Computed values

* La3Ta2N3O4 (No. 119), -2.25% uniaxial strain parallel to [110]: r²SCAN V/N 14.0 A^3/atom
* W3Mo5N8 (P-3m1), -3% biaxial strain in the (0001) plane: AM05 density of states within about 0.4 eV of the Fermi energy 0.384 states/eV per atom
* gadolinium gallium germanide Gd2Ga2Ge5 (No. 12): PBE+U V/N 21.0 A^3/atom
* cubic perovskite yttrium monoaluminate (No. 221), under an applied pressure of 10 GPa: GW (G0W0@PBE) calculated minimum direct band gap 5.400 eV
* tetragonal perovskite monostrontium ruthenate (No. 140), -1% (001) biaxial strain: GGA-PBEsol magnetic moment 0.32 μB per atom [measured: unstrained SrRuO3 (Pnma): saturation moment per atom = 0.32 μB]
* titanium vanadium oxide TiVO4 (No. 44): CHGNet 0.3.0 (machine-learned potential) V/N 11.7 A^3/atom
* Ga7P5As2 (R3m), +1.5% biaxial strain in the (10-10) plane: GGA-PBE V/N 22.1 A^3/atom
* SnWS3Se (No. 156): r2SCAN+D3(BJ) E_f -0.45 eV per atom
* Ga6P5As (No. 115), +0.5% uniaxial strain parallel to [100]: GLLB-SC hole conductivity effective mass (directional harmonic mean) 0.226 m₀
* Cu2S (dicopper sulfide) (No. 224): GGA-PBE V/N 20.1 A^3/atom [measured: Cu2S (P43212): volume = 15.02 Å³/atom (diffraction)]
* CuGaSeTe, free-standing 2D crystal: GGA-PBEsol density of states within about 0.2 eV of the Fermi energy 0.524 states/eV per atom, in-plane ⟨Y2D⟩ 30.08 N/m
* AlIn (R-3m): GGA-PBE (remark: doubtful) ΔE (vs. P4/mmm phase) 17.01 meV atom⁻¹
* CsLiH2O2 (Pm): GGA-PBEsol (remark: without LO-TO splitting) ω_max(Γ) 3754 1/cm
* B4N3P (Imm2): GFN1-xTB (tight binding) (remark: without LO-TO splitting) ω_max(Γ) 1497 1/cm
* magnesium zinc oxide MgZn2O3 (No. 186): DFT-LDA configurational energy relative to the ordered P3m1 structure containing 33% unlike pairs -0.205 meV atom⁻¹
* ordered Na0.5Rb0.5Au (No. 225): GGA-PBE V/N 30.4 A^3/atom